Calculated properties

[PBEsol] Ta₄ZrNbC₂N₄ (Cm): DOS within ~0.4 eV of E_F = 0.348 states/eV per atom, G_VRH = 146.3 GPa, aggregate Young's modulus Y (VRH) = 374.8 GPa, highest Γ-point phonon frequency of the simulation cell = 732.0 1/cm, enthalpy of mixing ΔH_mix from the Pm end members Ta₂NbCN₂ and Ta₂ZrCN₂ = 1.657 meV per atom, polycrystalline Poisson's ratio ν (Hill average) = 0.281
[PBEsol] CdMgAsO₄F (C2/c) (remark: doubtful): m_h* (harmonic average over directions) = 4.622 m0
[r2SCAN] Ca4Po3Te (Pm-3m), +2.4% biaxial strain in the (001) plane: static dielectric constant = 14
[M06] Mg₃BN₃ (P4/mmm), under uniaxial strain of +2.4% in the [110] direction: calculated E_g (direct) = 2.475 eV
[LDA] Ga4AlN4Sb (R3m): DOS within ~0.2 eV of E_F = 0.118 states/eV per atom
[PBEsol] SrPt₃Cu₂ (P6/mmm): bulk modulus B_0 = 155 GPa
[AM05] YScC (P2/m), under uniaxial strain of +1.6% in the [010] direction: DOS within ~0.2 eV of E_F = 0.928 states/eV per atom, E(ε) − E(0) = 2.229 meV per atom, uniaxial tensile stress (negative in compression) = 2.178 GPa
[rVV10] Sn₂PtSe₆ (P3̄1m): E_form = -0.3 eV/atom
[PBEsol] BeAg2SnTe4 (I-4): highest Γ-point phonon frequency of the simulation cell = 438.3 1/cm, m_h* (harmonic average over directions) = 0.244 m0
[rMS-RPBEl] TiPt₆Pd (P4/mmm): cell volume per atom = 15 Å^3/atom
[HSE06] ordered K₀.₅Li₀.₅BeP (C2/m): calculated band gap E_g = 2.1 eV
[HSE06] Cd₃Sb₂S₄Te₂ (R3̄m) (remark: doubtful: it includes the strain energy of another functional's geometry): E_form = -0.4 eV/atom
[PBEsol] Sr₆Bi₃I₂Br (C2/m) (remark: doubtful): mean high-frequency relative permittivity = 7.649, long-wavelength index of refraction (isotropic average) = 2.766
[r2SCAN] Ga2S5 (I4/m): D_calc = 3.348 g/cm^3, cell parameter a = 6.930 Å, lattice constant c = 6.192 Å, mean distance between the S site and its first-shell neighbors = 2.343 Å
[PBEsol] La₃Ge (I4/mmm): bulk modulus B_0 = 48 GPa
[r2SCAN] ordered In₀.₆Al₀.₄P₀.₄Sb₀.₆ (R3m) (remark: without LO-TO splitting): highest Γ-point phonon frequency = 416 1/cm
[PBEsol] In3AlN3Sb (Cm): Debye temperature (elastic) = 323.0 K
[HSE06+BSE] ordered Mg₀.₇₅Zn₀.₂₅O (C2/m), ε_biax = -1.5% in the (100) plane: refractive index at 589 nm including excitonic effects = 1.893
[LDA] AgSeF6 (Fm-3m), on the lattice of AgTeF6 (remark: without LO-TO splitting): highest Γ-point phonon frequency = 420 1/cm
[r2SCAN] Mo₂IrSi₃ (P4/mmm), ε_biax = +2% in the (110) plane: cell parameter a = 2.997 Å, lattice constant c = 9.195 Å, D_calc = 9.426 g/cm^3, mean NN distance = 2.565 Å, minimum distance from Ir to its nearest neighbors = 2.599 Å, distance from iridium to the furthest atom in its first coordination sphere = 2.671 Å
[optPBE-vdW] Na2Ga2SeTe3 (C2): cell volume per atom = 33 Å^3/atom
[HSE12s] TiCoAg (I4mm) (remark: doubtful): calculated E_g (direct) = 0.620 eV
[r2SCAN] Pb₂AsI (R3̄m): cell volume per atom = 33 Å^3/atom
[rev-vdW-DF2] HgSnSe (Cmme): cell volume per atom = 27 Å^3/atom
[PET-OMAD-S (machine-learned potential)] In₂Al₄P₃Sb₃ (P3m1): E_form = -0.2 eV/atom
[r2SCAN] Mg₃La (P6₃/mmc): ab-plane electron-phonon resistivity at 300 K = 126.1 μΩ-cm, c-axis electron-phonon resistivity at 300 K = 87.53 μΩ-cm, e-ph coupling constant = 0.566, mean free path l_e of conduction electrons at 300 K = 2.321 nm
[LDA] Au₃Ge (Pm3̄m) (remark: without LO-TO splitting): highest Γ-point phonon frequency = 153 1/cm
[Stillinger-Weber (force field)] Hg7Se6Te (R3m): bulk modulus B_0 = 49 GPa
[TM] LiLaTe₂ (P3m1) (remark: doubtful: the cell isn't fully relaxed): calculated E_g (direct) = 1.989 eV
[r2SCAN+D3(BJ)] Sr3MgO (Pm-3m): DOS within ~0.2 eV of E_F = 0.700 states/eV per atom
[PET-MAD-S 1.6 (machine-learned potential)] HfO2 (Pca21), -1.5% uniaxial strain along [001]: cell volume per atom = 11 Å^3/atom [experiment: unstrained HfO2 (P21/c): volume = 11.53 Å³/atom (diffraction)]
[Stillinger-Weber (force field)] ordered Cd₀.₂₅Zn₀.₇₅Se₀.₅Te₀.₅ (Pm), ε_biax = -2.4% in the (010) plane (remark: without LO-TO splitting): highest Γ-point phonon frequency = 312 1/cm